Simulation summary

## barium antimonide BaSb3 (C2/m, No. 12)
r2SCAN+rVV10 results
net spin moment: 0.00 μB/atom

## erbium copper nickel oxide ErCu3Ni4O12 (Im-3, No. 204)
DFT (r2SCAN) results
average volume per atom: 9.1 Å³ per atom

## kawazulite (Bi2Te2Se)
hybrid DFT (HSE06) results
computed direct band gap: 0.71 eV
computed SOC-corrected band gap: 0.25 eV
lab value: band gap = 0.28 eV (kawazulite, rhombohedral tetradymite-type, 295 K, infrared transmission), band gap = 0.3 eV

## Ta6W (R-3), (14-50) surface
r2SCAN+rVV10 results
work function φ: 4.94 eV

## strontium telluride Sr2Te (R-3m, No. 166)
vdW-DF3-opt2 results
net spin moment: 0.00 μB/atom

## Cu2PSe3 (Imm2, No. 44)
DFT (r2SCAN) results
average volume per atom: 20.6 Å³ per atom

## AgInTeS (I212121)
hybrid DFT (HSE06) results
average volume per atom: 29.2 Å³ per atom

## Tl3TaSe2S2 (Fmm2), (010) surface
band alignment (HSE06, as a correction to r2SCAN+rVV10) results
HSE06 min(CBO, VBO) vs. GaAs: 0.03 eV
HSE06 valence band offset (hole barrier) from GaAs at the most stable surface: 0.03 eV
HSE06 CBO vs. GaAs at the lowest-energy facet: 1.08 eV

## Ca7ScF16 (Fm-3m)
DFT (r2SCAN) results
remark: the magnetic order is undecided
largest atomic magnetic moment: 0.65 μB
magnetization: 0.04 T
energy of the lowest non-ferromagnetic order relative to the ferromagnetic state: 0.0 meV per magnetic atom

## ThPb (I41/amd), (116) surface
DFT (r2SCAN) results
specific surface energy: 0.89 J/m^2

## calcium copper silicide CaCu2Si2 (I4/mmm, No. 139), (102) slab
DFT (r2SCAN) results
work function φ: 3.54 eV

## KNa2FeO3 (Pnma), neutral O vacancy, O-rich
r2SCAN+U results
formation energy: 4.04 eV

## SeOF2 (Pca21, No. 29)
r2SCAN+rVV10 results
net spin moment: 0.00 μB/atom

## calcium cadmium telluride CaCd2Te3 (Cc, No. 9), (010) slab
the study of adsorption in HSE06 (starting from r2SCAN+rVV10's structures) results
E_ad of S using HSE06: 0.19 eV

## yttrium tungsten germanide Y2W3Ge4 (Pnma, No. 62)
DFT (r2SCAN) results
D_calc: 10.67 g/cm^3
decomposition energy ΔE_d (compound minus competing phases): 87 meV/atom
cohesive energy of the solid: 5.67 eV per atom
Fermi-level density of states: 0.31 per eV per atom

## gadolinium bismuth oxide Gd2BiO2 (I4/mmm, No. 139)
r2SCAN+rVV10 results
largest atomic magnetic moment: 6.84 μB
magnetization: 0.00 T
Fermi-level spin polarization magnitude: 0.00 %
energy of the lowest non-ferromagnetic order relative to the ferromagnetic state: -9 meV per magnetic atom

## barium yttrium oxide Ba3Y2O6 (I4/mmm, No. 139), cobalt-on-yttrium substitution (Co_Y)
the study of a defect in HSE06 (in r2SCAN's lattice) results
donor level below the CBM (HSE06): 3.23 eV
HSE06 defect acceptor level above the VBM: 1.72 eV
HSE06 depth of the defect's deepest level from the nearer band edge: 1.72 eV

## Y-Fe-Al compound YFe3Al2 (Cmmm, No. 65)
DFT (r2SCAN) results
root mean square Fermi velocity: 4.98 10⁵ m/s
intraband plasma frequency for a-axis polarisation: 4.46 eV
intraband plasma frequency for b-axis polarisation: 4.08 eV
intraband plasma frequency for c-axis polarisation: 4.73 eV

## Cu2HgSnSe2S2 (C2, No. 5), interstitial zinc atom (Zn_i)
a hydrogen-like model (on r2SCAN's band mass) results
remark: a hydrogen-like estimate
depth of the donor charge transition level from the CBM: 0.00 eV
ionization energy of the deepest defect level, measured from the nearer band edge: 0.02 eV

## ordered CdTe0.875S0.125 (F-43m, No. 216)
DFT (r2SCAN) results
heat of formation: -0.58 eV per atom

## HfGa (Pnma)
DFT-PBEsol results
bulk modulus B: 134 GPa

## Sr-Hg-Cd compound SrHgCd2 (Cmcm, No. 63), interstitial nickel atom (Ni_i)
DFT (r2SCAN) results
binding energy of an extra nickel atom to the host lattice: -0.77 eV
V(host + one Ni atom) − V(host): 10.6 Å^3
net cell magnetic moment change ΔM for one added Ni atom: 0.00 μB

## Li2SrTa2O7 (I4/mmm)
DFT (r2SCAN) results
D_calc: 6.75 g/cm^3
decomposition energy ΔE_d (compound minus competing phases): -1 meV/atom
cohesive energy of the solid: 6.44 eV per atom

## ordered Sn0.75Ge0.25 (P-4m2, No. 115)
DFT (r2SCAN) results
shear modulus: 29 GPa
elastic modulus (E): 73 GPa